MACE-MPA-0 (machine-learned potential) predicts that RuSi (space group P63/mmc) (started as wurtzite) has a mean atomic volume of 17.0 Å³ per atom.

PET-OMAD-S (machine-learned potential) predicts that VW4N5 (space group P-6m2) has a mean atomic volume of 9.8 Å³ per atom.

rVV10 predicts that MoSnS4 (space group P2/m) has a mean atomic volume of 21.5 Å³ per atom.

DFT (LDA) gives Ge3Si (space group P-4m2) a mean atomic volume of 21.6 Å³ per atom.

PBE+D3(BJ) gives ε-InSe (under biaxial strain of -1.5% in the (0001) plane) a mean atomic volume of 28.5 Å³ per atom.

PET-MAD-S 1.6 (machine-learned potential) predicts that Cs2SnBr3I3 (space group Fmm2) has a mean atomic volume of 40.8 Å³ per atom.

CHGNet 0.3.0+D3(BJ) (machine-learned potential) predicts that wurtzite AlN (space group P63mc) (-0.8% biaxial strain in the (10-10) plane) has a mean atomic volume of 10.3 Å³ per atom. Experiment gives unstrained AlN (P63mc) a volume of 10.43 Å³/atom (diffraction).

rev-vdW-DF2 predicts that BiSb3Se3Te3 (space group R3m) (under biaxial strain of -0.75% in the (001) plane) has a mean atomic volume of 30.1 Å³ per atom.

DFT-PBE predicts that cubic perovskite CsCaF3 (space group Pm-3m) has a mean atomic volume of 19.1 Å³ per atom.

PET-OMat-S (machine-learned potential) gives Nb3Al5 (space group Pmmm) (-0.75% biaxial strain in the (001) plane) a mean atomic volume of 16.4 Å³ per atom.

DFT (LDA) predicts that 4H-ZnS (space group P63mc) (under biaxial strain of +0.75% in the (0001) plane) has a mean atomic volume of 18.9 Å³ per atom. When unstrained ZnS (4-layer polytype, P63mc) is measured, the volume is 19.81 Å³/atom (diffraction).

DFT-PBEsol predicts that Mg3Sc (space group Pm-3m) has a mean atomic volume of 22.5 Å³ per atom.

SevenNet-l3i5 (machine-learned potential) gives wurtzite BeTe (space group P63mc) (under biaxial strain of -1.2% in the (0001) plane) a mean atomic volume of 22.5 Å³ per atom.

DFT-PBEsol predicts that ordered SrHf0.5Ti0.5O3 (space group P4/mmm) has a mean atomic volume of 12.8 Å³ per atom.

PBE+D3(BJ) gives TlGaSSe (space group P-6m2) ([1-100] axis strained uniaxially by -1%) a mean atomic volume of 25.9 Å³ per atom.

DFT (r2SCAN) predicts that Li2SnBr4Cl2 (space group I4/mmm) has a mean atomic volume of 29.3 Å³ per atom.

rigid-ion Morse (force field) predicts that NiO (space group Fm-3m) (under biaxial strain of -3% in the (110) plane) has a mean atomic volume of 8.8 Å³ per atom. Experiment gives unstrained NiO (Fm-3m) a volume of 9.11 Å³/atom (diffraction).

DFT (LDA) predicts that ordered Ta0.5Nb0.5WSe4 (space group Cmmm) has a mean atomic volume of 21.6 Å³ per atom.

DFT-PBEsol gives AlGaO3 (space group R3c) (under biaxial strain of +2% in the (11-20) plane) a mean atomic volume of 9.4 Å³ per atom.

DFT-PBE predicts that rock salt SnTe (at a pressure of 3 GPa) has a mean atomic volume of 30.6 Å³ per atom. In experiments on SnTe (Fm-3m) at ambient pressure, the volume is 31.11 Å³/atom (diffraction).

DFT-PBEsol gives ordered Zr0.5Ti0.5O2 (space group Cmmm) ([010] axis strained uniaxially by +0.75%) a mean atomic volume of 11.6 Å³ per atom.

DFT-PBE predicts that IrCoSi2 (space group P21) ([001] axis strained uniaxially by +1.2%) has a mean atomic volume of 12.4 Å³ per atom.

MACE-MPA-0 (machine-learned potential) predicts that BaAg2S2 (space group P-3m1) (under biaxial strain of -3% in the (10-10) plane) has a mean atomic volume of 23.9 Å³ per atom. In the lab, unstrained BaAg2S2 (P-3m1) shows a volume of 23.97 Å³/atom (diffraction).

r2SCAN+D3(BJ) gives B2NP (space group P-6m2) (at 1 GPa) a mean atomic volume of 12.7 Å³ per atom.